Computed values

Formula, Space group, System, Functional, Remark, Result, experimental value
tetragonal LaOs2Si2, "I4/mmm, tetragonal", "(100) face, 4.2 Å film", DFT-r2SCAN, -, density of states N(E) averaged over approximately EF ± 0.2 eV 1.023 states/eV per atom, -
CdCl2, R-3m, -, PBE+D3(BJ), -, atomic volume 25 Å³ per atom, volume 24.94 Å³/atom (diffraction)
MnP-type WP, "Pnma, orthorhombic", "neutral V_P defect, 32-atom cell", DFT-PBE, -, density of states N(E) averaged over approximately EF ± 0.4 eV 0.524 states/eV per atom, -
NbWSe3S, Cm, "sheet, 2 layers", PBE+D3(BJ), -, density of states N(E) averaged over approximately EF ± 0.2 eV 0.626 states/eV per atom, -
monoclinic ordered Cs0.25K0.75HgSb, "P2/m, monoclinic", -, SevenNet-0+D3(BJ) (machine-learned potential), -, bulk modulus B 21 GPa, -
cubic NaBiF6, "Fm-3m, cubic", -, SevenNet-0 (machine-learned potential), -, atomic volume 20 Å³ per atom, NaBiF6 (R-3): volume 16.36 Å³/atom (diffraction)
orthorhombic Nb2WVO8, "Cmm2, orthorhombic", "neutral Vac_O defect (site 4 of 4), 24-atom cell", DFT-PBEsol, not the ground state, mean outward displacement of first-shell atoms from the defect site 0.038 Å; maximum host-atom displacement 0.135 Å, -
WMoS3Se, Cm, -, r2SCAN+D3(BJ), -, avg. interlayer spacing 6.268 Å, -